Simulation summary

At the PET-OMAD-S (machine-learned potential) level, HgLi₅ (P6̄m2) shows an elastic tensor component C44 of 6.67 GPa, a Poisson's ratio (Voigt–Reuss–Hill average) of 0.363, a polycrystalline longitudinal elastic wave velocity vl of 2.824 km s⁻¹, a vt (polycrystal) of 1.308 km s⁻¹ and a θD^el of 160.9 K.
Experimentally, Ag (Fm-3m) has a C44 of 43.7 GPa (single crystal, 293 K, isothermal). According to r2SCAN meta-GGA, Ag (Fm-3m) has an elastic tensor component C44 of 45.19 GPa.
At the MACE-MPA-0 (machine-learned potential) level, O₆PbSnTi₂ (P4mm) shows an elastic tensor component C44 of 25.95 GPa, a Poisson's ratio (Voigt–Reuss–Hill average) of 0.265, a polycrystalline longitudinal elastic wave velocity vl of 4.478 km s⁻¹, a vt (polycrystal) of 2.533 km s⁻¹ and a θD^el of 343.5 K.
Measurements on Pt (Fm-3m) find a C44 of 76 GPa (fcc), a Poisson's ratio of 0.38 (polycrystal, 295 K), a longitudinal speed of sound of 3.96 km/s (polycrystal, 293 K), a transverse speed of sound of 1700 m/s (298 K, approximate typical value) and a Debye temperature of 240 K (compiled low-temperature limit). According to DFT (PBEsol), platinum (Pt) has an elastic tensor component C44 of 83.74 GPa, a Poisson's ratio (Voigt–Reuss–Hill average) of 0.389, a polycrystalline longitudinal elastic wave velocity vl of 4.223 km s⁻¹, a vt (polycrystal) of 1.802 km s⁻¹ and a θD^el of 245.9 K.
At the DFT (PBE) level, CdZnO2 (P-4m2) shows an elastic tensor component C44 of 39.84 GPa, a Poisson's ratio (Voigt–Reuss–Hill average) of 0.385, a polycrystalline longitudinal elastic wave velocity vl of 4.897 km s⁻¹, a vt (polycrystal) of 2.115 km s⁻¹ and a θD^el of 292.2 K.
At the SevenNet-l3i5 (machine-learned potential) level, AsIn₂N (P4̄m2) shows an elastic tensor component C44 of 27.15 GPa, a Poisson's ratio (Voigt–Reuss–Hill average) of 0.374, a theoretical Vickers hardness (Hv, empirical model) of 3.103 GPa, a polycrystalline longitudinal elastic wave velocity vl of 4.072 km s⁻¹, a vt (polycrystal) of 1.829 km s⁻¹ and a θD^el of 220.8 K.
According to DFT (PBEsol), N₂ScY (P4/mmm) (constrained to the ScInN₂ lattice) (remark: doubtful) has an elastic tensor component C44 of 145.0 GPa, a Poisson's ratio (Voigt–Reuss–Hill average) of 0.228, a polycrystalline longitudinal elastic wave velocity vl of 9.115 km s⁻¹, a vt (polycrystal) of 5.409 km s⁻¹ and a θD^el of 780.3 K.
At the DFT (PBE) level, Bi5Sb3 (R3m) shows an elastic tensor component C44 of 14.07 GPa, a Poisson's ratio (Voigt–Reuss–Hill average) of 0.280, a polycrystalline longitudinal elastic wave velocity vl of 2.521 km s⁻¹, a vt (polycrystal) of 1.395 km s⁻¹ and a θD^el of 141.1 K.
At the SevenNet-l3i5 (machine-learned potential) level, titanium orthosilicate (TiSiO₄) (R3̄m) shows an elastic tensor component C44 of 22.65 GPa, a Poisson's ratio (Voigt–Reuss–Hill average) of 0.389, a polycrystalline longitudinal elastic wave velocity vl of 8.718 km s⁻¹, a vt (polycrystal) of 3.711 km s⁻¹ and a θD^el of 452.9 K.
As measured, Ru (P63/mmc) has a longitudinal speed of sound of 6530 m/s and a Debye temperature of 555 K (compiled low-temperature limit). As measured, Ru (hcp, P63/mmc) has a Poisson's ratio of 0.25 and a transverse speed of sound of 3740 m/s. According to BLYP, Ru (Fm-3m) has an elastic tensor component C44 of 199.1 GPa, a Poisson's ratio (Voigt–Reuss–Hill average) of 0.257, a polycrystalline longitudinal elastic wave velocity vl of 6.370 km s⁻¹, a vt (polycrystal) of 3.644 km s⁻¹ and a θD^el of 493.8 K.
In experiments on Rh (Fm-3m), the C44 is 184 GPa (single crystal), the Poisson's ratio is 0.258, the longitudinal speed of sound is 6.194 km/s (298 K), the transverse speed of sound is 3.64 km/s and the Debye temperature is 478 K (calorimetric, low-temperature limit). According to DFT (PBE), metallic rhodium (Rh) has an elastic tensor component C44 of 185.6 GPa, a Poisson's ratio (Voigt–Reuss–Hill average) of 0.252, a polycrystalline longitudinal elastic wave velocity vl of 6.176 km s⁻¹, a vt (polycrystal) of 3.555 km s⁻¹ and a θD^el of 486.8 K.
At the EAM (force field) level, Fe₉NiPd₂ (P4/mmm) (remark: doubtful: it relaxed to a cell whose proportions differ from the given one's by over 8%) shows an elastic tensor component C44 of 107.5 GPa, a Poisson's ratio (Voigt–Reuss–Hill average) of 0.327, a polycrystalline longitudinal elastic wave velocity vl of 5.468 km s⁻¹, a vt (polycrystal) of 2.773 km s⁻¹ and a θD^el of 402.9 K.